AM05+SOC predicts that SrMg2H6 in P4/mmm has a lowest optical phonon at the zone centre (negative if imaginary) of 161.2 cm⁻¹.

MACE-MPA-0 (machine-learned potential) predicts that Ba2CuPtGe6 in Amm2 has a volume of 22 Å³/atom.

LDA predicts that MnAl2 in P6/mmm (remark: not the ground state; doubtful) has a volume of 13 Å³/atom.

PET-OMAD-S (machine-learned potential) predicts that D022-TiGa3 in I4/mmm has a shear modulus (Hill average) of 67.97 GPa, a Young's modulus (Hill average) of 167.7 GPa, an elastic constant C11 of 186.7 GPa, an elastic constant C12 of 95.04 GPa, an elastic constant C13 of 46.35 GPa and an elastic constant C33 of 197.0 GPa.

HSE06 predicts that Sc2Ag3 in I4/mmm has a formation energy of -0.3 eV/atom.

HSE06+D3(BJ) gives ZnPbBr4 in P2/m a highest zone-centre vibration of the computed cell of 167.2 cm⁻¹.

DD-r2SCANH predicts that ScAt3 in Cmcm has a calculated smallest direct gap of 2.471 eV.

SevenNet-0 (machine-learned potential) gives ordered InP0.5As0.5 in P3m1 (ε_biax = +2.4% in the (0001) plane) an energy relative to the unstrained cell of 8.286 meV/atom and a mean in-plane stress, positive in tension of 1.860 GPa.

RPA@r2SCAN gives cubic zirconium trialuminide a formation energy of -0.5 eV/atom. When ZrAl3 (D023 tetragonal (tI16), I4/mmm) is measured, the formation enthalpy is -206.4 kJ/mol (298 K, solution calorimetry in liquid Al).

r²SCAN predicts that NbMo in Cmmm has a density of states within about 0.2 eV of the Fermi level of 0.620 states/eV per atom, a mean Fermi velocity of 7.674 10⁵ m/s, a shear modulus (Hill average) of 72.10 GPa, a Young's modulus (Hill average) of 195.4 GPa, an energy relative to the CsCl type structure of 48.98 meV/atom and a Poisson's ratio (Hill average) of 0.355.

GGA-PBEsol predicts that Rb2V2BrCl5 in Amm2 (remark: not the ground state; doubtful: the cells may be in different spin or electronic states, so their differences needn't come from the stated change) has a highest zone-centre vibration of the computed cell of 313.4 cm⁻¹.

r²SCAN predicts that In3Ga4P6As in R3m has a volume of 23 Å³/atom.

GGA-PBEsol predicts that Pd5Ag2Cu in I4/mmm (remark: doubtful) has a density of states within about 0.2 eV of the Fermi level of 0.716 states/eV per atom.

r2SCAN+D3(BJ)-ATM gives BaAl2SiSe6 in P1 (remark: doubtful) a hole mass (harmonic mean over directions) of 1.090 m_e.

r²SCAN predicts that GeSe in Cmc21 has a density of states within about 0.4 eV of the Fermi level of 0.082 states/eV per atom.

GGA-PBEsol predicts that MgSnAsP in I212121 has a calculated band gap of 0.9 eV.